Calculated properties

NbV in #221 was studied in r2SCAN meta-GGA, where its volume equals 15.9 Å³ per atom. Cs₂BrCl in #123 was studied in revPBE+D3, where its volume equals 41.4 Å³ per atom. Zr₆CN₅ in #65 was studied in MACE-MPA-0 (machine-learned potential), where its volume equals 12.3 Å³ per atom. Within rigid-ion Morse (force field), Ba₂SrCaZr₄O₁₂ in #139 is found to have a volume of 14.5 Å³ per atom. MgCd₂Zn₃O₆ in #157 was studied in SevenNet-0 (machine-learned potential), where its volume equals 13.8 Å³ per atom. Within DFT (PBE), Li₂BiNbO₆ in #148 is found to have a volume of 11.6 Å³ per atom. Within MACE-MPA-0 (machine-learned potential), NbPt₂ in #71 is found to have a volume of 16.3 Å³ per atom. Measurements on it find a volume of 15.60 Å³/atom (diffraction). Within PET-OMat-S (machine-learned potential), alpha-Ti in #194 is found to have a volume of 17.3 Å³ per atom. Measurements on it find a volume of 17.64 Å³/atom (diffraction). Within DFT (PBEsol), C15 SrPt₂ is found to have a volume of 19.5 Å³ per atom. TiVGe₂Si₂ in #22 was studied in DFT (PBE), where its volume equals 14.5 Å³ per atom. Al₂InGaTe₂Se₂ in #5 was studied in MACE-MPA-0 (machine-learned potential), where its volume equals 29.6 Å³ per atom. SnC₃Si₈ in #21 was studied in PET-OMat-S (machine-learned potential), where its volume equals 15.8 Å³ per atom. LiGaGe in #216 was studied in DFT (PBEsol), where its volume equals 17.8 Å³ per atom. In the lab, LiGaGe (P63mc) shows a volume of 17.07 Å³/atom (diffraction). Within DFT (PBE), Nb₂WCN₂ in #156 is found to have a volume of 10.8 Å³ per atom. Sn₃PbO₄ in #107 was studied in r2SCAN+rVV10, where its volume equals 17.9 Å³ per atom. SiGeO₄ in #4 was studied in PET-OMat-S+D3(BJ) (machine-learned potential), where its volume equals 15.2 Å³ per atom.